Computed values

Task: estimate the HSE06 hybrid DFT result for Zr2PdSi2 (Immm).
Answer: lowest optical phonon at the zone centre (negative if imaginary) 138.5 cm⁻¹

Q: What does SevenNet-0 (machine-learned potential) give for tetragonal Y10ZnIn (I4/mmm)?
A: The bulk modulus is 44 GPa.

Q: What does DFT-LDA give for monoclinic ScInTe2 (Cm)?
A: The density of states within about 0.4 eV of the Fermi level is 0.259 states/eV per atom.

Q: What does DFT-LDA give for trigonal Ta2CO (P-3m1)?
A: The density of states within about 0.2 eV of the Fermi level is 0.359 states/eV per atom.

Task: estimate the r2SCAN+D3(BJ) result for monoclinic AlGaTeSe2 (Cm).
Answer: volume 25 Å³ per atom

Task: estimate the GGA-PBEsol result for tetragonal W3TaSi8 (P4/mmm).
Answer: density of states within about 0.4 eV of the Fermi level 0.183 states/eV per atom, shear modulus (Hill average) 184.4 GPa, Young's modulus (Hill average) 433.3 GPa, elastic constant C11 384.8 GPa, elastic constant C12 150.9 GPa and elastic constant C13 102.2 GPa

Q: What does GGA-PBEsol give for orthorhombic AgCNS (Pnnm) ((001) in-plane biaxial strain of -1.5%)?
A: The lowest optical phonon at the zone centre (negative if imaginary) is 17.57 cm⁻¹.

Task: estimate the r2SCAN meta-GGA result for trigonal NaMgCuF6 (P312) (remark: doubtful).
Answer: mean electron effective mass 5.98 electron masses

Q: What does HSE06 hybrid DFT give for Ga3PAs2 (I-4m2) (+2.4% biaxial strain in the (001) plane, other dimensions held)?
A: The calculated smallest direct gap is 1.317 eV.

Task: estimate the r2SCAN+SOC result for Pt4ZnGa3Ge4 (P-43m).
Answer: density of states within about 0.4 eV of the Fermi level 0.330 states/eV per atom

Q: What does MACE-MPA-0 (machine-learned potential) give for hexagonal WTiRh6 (P-6m2)?
A: The lowest optical phonon at the zone centre (negative if imaginary) is 97.29 cm⁻¹.

Task: estimate the r2SCAN meta-GGA result for monoclinic RbAgAu2Se2 (C2/m).
Answer: formation energy -0.5 eV per atom

Q: What does r2SCAN meta-GGA give for cubic copper (Cu) (Fm-3m) (+3.6% shear deformation between [001] and [110])?
A: The mean distance to the nearest neighbour is 2.498 Å, the shortest distance from Cu to its first shell of neighbours is 2.498 Å and the longest distance from Cu to its first shell of neighbours is 2.562 Å.

Task: estimate the rev-vdW-DF2 result for Al4Sb3P (P-43m).
Answer: formation energy -0.2 eV per atom

Task: estimate the DFT-LDA result for rhombohedral Mg2Pb3S3Se2 (R-3m) ((10-10) in-plane biaxial strain of +2%).
Answer: volume 23 Å³ per atom

Task: estimate the DFT-LDA result for rhombohedral Li2BaMg2Si2 (R-3m).
Answer: volume 21 Å³ per atom
In experiments on it, the volume is 22.52 Å³/atom (293 K, diffraction).